Within DFT-r2SCAN, In₄Mg₇Ca₃ [C2/m] (remark: metallic, and in good metals electrons carry most of the heat) is found to have a bulk modulus divided by modulus of rigidity of 1.81, a vl of 4.41 km/s, a speed of sound (transverse waves) of 2.49 km/s, an average sound velocity of 2.77 km/s, a ΘD of 278 K and a κph,min of 0.60 W/m·K.

The 121Sb Mössbauer resonance in HgBa₂Sb₂ [Cmc2₁] was studied in r2SCAN+rVV10, where its site-averaged isomer shift δIS (rel. to InSb) equals 0.40 mm/s.

Rb₂Cm₃O₆ [C2/m] was studied in DFT-r2SCAN, where its ΔEf equals -2.77 eV atom⁻¹.

Within r2SCAN with spin–orbit coupling, Na₃NpO₆H₂ [Fdd2] is found to have an energy separation of the spin-split valence bands of 8 meV, a linear spin-splitting coefficient for holes of 0.11 eV Å and a conduction-band spin splitting of 2 meV.

ZnSr₃Ba [Pm-3m] was studied in DFT-r2SCAN, where its reflection dip wavelength λ_dip equals 430 nm and its reflectance at the local minimum of the reflection spectrum equals 45 %.

MoW₅Nb₆ [Immm] was studied in DFT-r2SCAN, where its elastic tensor component C44 equals 61.0 GPa, its elastic tensor component C55 equals 110 GPa and its elastic tensor component C66 equals 60.7 GPa.

Within r2SCAN shifted to the HSE06 gap, In₂Ba₂O₅ [I-42m] is found to have an ordinary refractive index at 589 nm of 2.04 and a c-axis refractive index at 589 nm of 2.01.

HfNa₂KCl₈ [P2/m] was studied in DFT-HSE06, where its calculated smallest direct band-gap energy Eg,dir equals 1.71 eV and its calculated Eg^SOC equals 1.74 eV.

CsHI [Immm] was studied in r2SCAN+rVV10, where its average QTAIM charge of Cs equals 0.83 e, its average QTAIM charge of H equals -0.02 e and its average QTAIM charge of I equals -0.81 e.

BaCa5Ag2 [Immm] was studied in DFT-r2SCAN, where its shear modulus μ equals 7.3 GPa, its E-modulus equals 19.7 GPa, its Poisson's ratio (μ) equals 0.34, its mass density equals 3.05 g/cc, its bulk modulus (K) equals 20.6 GPa and its universal anisotropy index (5G_V/GR + KV/KR − 6) equals 1.1.

CrTl₄I₆ [Cccm] was studied in r2SCAN+U+rVV10 shifted to the HSE06 gap, where its calculated offset of the absorption onset above the band gap equals 0.81 eV, its absorption threshold for vertical transitions at α = 10 μm⁻¹ equals 4.37 eV, its direct optical absorption coefficient α at λ = 589 nm equals 0.00 per μm and its ideal PCE at 0.5 μm absorber thickness (direct transitions only) equals 3.1 %.

NaMg₃H₂As₃O₁₂ [C2/c] was studied in DFT-r2SCAN, where its elastic tensor component C46 equals 7.1 GPa.

Within DFT-r2SCAN, In₂Au₉Sr [R-3m] is found to have a closest Au–Au contact distance of 2.76 Å, a shortest Au–In distance of 3.22 Å and a shortest Sr–Au distance of 3.26 Å.

Within DFT-r2SCAN, CrN [Pmmn] is found to have a shear modulus μ of 61.2 GPa, an E-modulus of 161 GPa, a Poisson's ratio (μ) of 0.31, a mass density of 4.88 g/cc, a bulk modulus (K) of 139 GPa and a universal anisotropy index (5G_V/GR + KV/KR − 6) of 0.19. Experiment gives CrN (B1-NaCl, Fm-3m) a Young's modulus of 400 GPa. Experiment gives CrN (Fm-3m) a Poisson's ratio of 0.22 (film). Experiment gives CrN (Pnma) a bulk modulus of 262 GPa (powder, 295 K, synchrotron XRD in a diamond-anvil cell). Experiment gives CrN (cubic, Fm-3m) a density of 6.14 g/cm³ (theoretical).

PuKBr₆ [R-3] was studied in r2SCAN+rVV10, where its E_hull equals 89 meV per atom, its cohesive energy of the solid equals 3.12 eV atom⁻¹, its mass density equals 4.44 g/cc and its heat of formation with spin-orbit effects included equals -1.459 eV atom⁻¹.

Within DFT-r2SCAN, SnAlRu₂ [P4/mmm] is found to have an avg. Bader vol. (Ru) of 19.5 Å³, an avg. Bader vol. (Al) of 5.9 Å³ and an avg. Bader vol. (Sn) of 14.4 Å³.